## ScGe2 (Cmcm), +2% biaxial strain in the (001) plane, other dimensions held
GGA-PBEsol results
remark: without LO-TO splitting
highest optical phonon frequency at Γ: 261 cm-1

## NiAs-type BaO (P6_3/mmc), +2.4% uniaxial strain along [1-100], other dimensions held
GGA-PBEsol results
remark: without LO-TO splitting
highest optical phonon frequency at Γ: 417 cm-1
measured: unstrained BaO (Fm-3m): highest zone-centre phonon = 146 cm⁻¹ (infrared TO mode)

## InScCO (P6_3mc)
GGA-PBEsol results
remark: without LO-TO splitting
highest optical phonon frequency at Γ: 590 cm-1

## LiInF4 (Cmmm)
PET-MAD-S 1.6 (machine-learned potential) results
remark: without LO-TO splitting
highest optical phonon frequency at Γ: 527 cm-1

## InAgAu2 (P4/mmm)
GGA-PBEsol results
remark: without LO-TO splitting
highest optical phonon frequency at Γ: 162 cm-1

## wurtzite-derived Mg2SbN3
PET-OMAD-S (machine-learned potential) results
remark: without LO-TO splitting
highest optical phonon frequency at Γ: 714 cm-1

## Mo2ZrSiC4 (P3m1)
HSE06 results
remark: without LO-TO splitting
highest optical phonon frequency at Γ: 775 cm-1

## Ca2AsI (R-3m)
GGA-PBEsol results
remark: without LO-TO splitting
highest optical phonon frequency at Γ: 231 cm-1

## D03 GaFe3 (Fm-3m)
GGA-PBEsol results
remark: without LO-TO splitting
highest optical phonon frequency at Γ: 286 cm-1

## Al2Zn4TiHf (P-6m2)
PET-OMat-S (machine-learned potential) results
remark: without LO-TO splitting
highest optical phonon frequency at Γ: 301 cm-1

## L12 Ni3Pd (Pm-3m)
PET-OMat-S (machine-learned potential) results
remark: without LO-TO splitting
highest optical phonon frequency at Γ: 264 cm-1

## Al4P3As (P3m1)
GFN1-xTB (tight binding) results
remark: without LO-TO splitting
highest optical phonon frequency at Γ: 422 cm-1

## Ca3S2Te (P-3m1), -1.5% biaxial strain in the (0001) plane
GGA-PBEsol results
remark: without LO-TO splitting
highest optical phonon frequency at Γ: 298 cm-1

## Cd2Zn3Al (R-3m)
GGA-PBEsol results
remark: without LO-TO splitting
highest optical phonon frequency at Γ: 294 cm-1

## Mo3SSe4Te (Cm), -2.4% biaxial strain in the (100) plane
rVV10 results
remark: without LO-TO splitting
highest optical phonon frequency at Γ: 378 cm-1

## Zn3Cd3SeTe5 (P3m1)
r²SCAN results
remark: without LO-TO splitting
highest optical phonon frequency at Γ: 218 cm-1

## CoMgO2 (P4/mmm)
MACE-MPA-0 (machine-learned potential) results
remark: not the ground state; without LO-TO splitting
highest optical phonon frequency at Γ: 363 cm-1

## HgO (R3m)
r²SCAN results
remark: without LO-TO splitting
highest optical phonon frequency at Γ: 287 cm-1

## ZnCdS2 (Pmn2_1)
GGA-PBEsol results
remark: without LO-TO splitting
highest optical phonon frequency at Γ: 320 cm-1

## BiMgSe2Br (C2/m)
GGA-PBEsol results
remark: without LO-TO splitting
highest optical phonon frequency at Γ: 284 cm-1

## CdRh2Al (Fm-3m)
PET-OMAD-S (machine-learned potential) results
remark: without LO-TO splitting
highest optical phonon frequency at Γ: 259 cm-1

## Pd4Nb (I4/m), -1.5% biaxial strain in the (001) plane
HSE06 results
remark: without LO-TO splitting
highest optical phonon frequency at Γ: 207 cm-1

## Cu2MoWTa4 (Amm2)
GGA-PBEsol results
remark: without LO-TO splitting
highest optical phonon frequency at Γ: 229 cm-1

## Cu3Au-type Mn3Ge, +2.4% uniaxial strain along [001], other dimensions held
GGA-PBEsol results
remark: without LO-TO splitting
highest optical phonon frequency at Γ: 295 cm-1